## PdP2 (palladium diphosphide) in C2/c, uniaxial [001] strain of -2.4%
HSE06 hybrid DFT results
volume: 16.5 Å³ per atom

## CrV3Ta2 in R-3m
MACE-MPA-0 (machine-learned potential) results
volume: 15.0 Å³ per atom

## Rb4SSe in P4/mmm, -0.5% biaxial strain in the (001) plane
vdW-DF-cx results
volume: 39.9 Å³ per atom

## hexagonal La2O3 in P-3m1
r2SCAN+SOC results
volume: 16.4 Å³ per atom
experimental value: La2O3 (Ia-3): volume 18.62 Å³/atom (diffraction)

## ordered ZnS0.25Se0.75 in P-43m
PBEsol+U results
volume: 21.7 Å³ per atom

## SnO2 in C2/m
DFT (PBEsol) results
volume: 14.1 Å³ per atom
experimental value: SnO2 (P42/mnm): volume 11.91 Å³/atom (diffraction)

## PbCa2SrTeSe3 in Pm
vdW-DF3-opt1 results
volume: 28.9 Å³ per atom

## PdV2 in P4/nmm
r2SCAN meta-GGA results
volume: 13.8 Å³ per atom

## AlB2-type HfB2 in P6/mmm, +2% uniaxial strain along [1-100]
HSE06 hybrid DFT results
volume: 10.0 Å³ per atom
experimental value: unstrained HfB2 (P6/mmm): volume 9.90 Å³/atom (diffraction)

## GaSnAgF6 in P312, pressure: 5 GPa
r2SCAN meta-GGA results
volume: 14.0 Å³ per atom

## SnSiS4 in I-4
DFT (PBEsol) results
volume: 24.6 Å³ per atom

## Pd2SrSiSb in I4mm
DFT-LDA results
volume: 20.0 Å³ per atom

## FeCo5 in P-62m
mBEEF results
volume: 10.7 Å³ per atom

## Ge4SSe2Te in P2/m
DFT (PBEsol) results
volume: 22.0 Å³ per atom

## Cu2TiAs2 in P-3m1
SG4 results
volume: 15.6 Å³ per atom

## cubic perovskite strontium metasilicate
PET-OMat-S (machine-learned potential) results
volume: 10.1 Å³ per atom
experimental value: SrSiO3 (C2/c): volume 14.87 Å³/atom (293 K, diffraction)

## FeB-type titanium monosilicide, under biaxial strain of +1.6% in the (100) plane
r2SCAN meta-GGA results
volume: 15.0 Å³ per atom

## Ir3W in Pm-3m
DFT (PBEsol) results
volume: 14.3 Å³ per atom
experimental value: Ir3W (P63/mmc): volume 14.35 Å³/atom (diffraction)

## Y2BaSi6 in R-3m
r2SCAN meta-GGA results
volume: 21.0 Å³ per atom

## SiTe2 (silicon ditelluride) in I-42d
r2SCAN meta-GGA results
volume: 34.6 Å³ per atom

## HfTa2CN2 in I4mm
r2SCAN meta-GGA results
volume: 11.2 Å³ per atom

## CaBaPBr in R3m
DFT (PBEsol) results
volume: 30.9 Å³ per atom

## NiTaSi in F-43m, under biaxial strain of +2% in the (001) plane
DFT-LDA results
volume: 14.7 Å³ per atom

## Mo2SeTe3 in Pm
rVV10 results
volume: 25.8 Å³ per atom

## SrPbMgO2ICl in Cm
HSE06 hybrid DFT results
volume: 23.8 Å³ per atom

## AlZn2AuTe4 in I-42m
rev-vdW-DF2 results
volume: 30.2 Å³ per atom

## Ag2CdSiSe4 in I-42m
PET-OMAD-S (machine-learned potential) results
volume: 25.0 Å³ per atom

## In4N3Sb in Pm
r2SCAN+SOC results
volume: 19.4 Å³ per atom

## CsAuF6 (cesium hexafluoroaurate) in R-3
PET-MAD-S 1.6 (machine-learned potential) results
volume: 17.8 Å³ per atom

## TaLu3O7 in C222_1
DFT (PBEsol) results
volume: 12.6 Å³ per atom

## IrNiTa10 in P-1
r2SCAN meta-GGA results
volume: 17.1 Å³ per atom

## MoNbTaP3 in Cm
DFT (PBEsol) results
volume: 15.0 Å³ per atom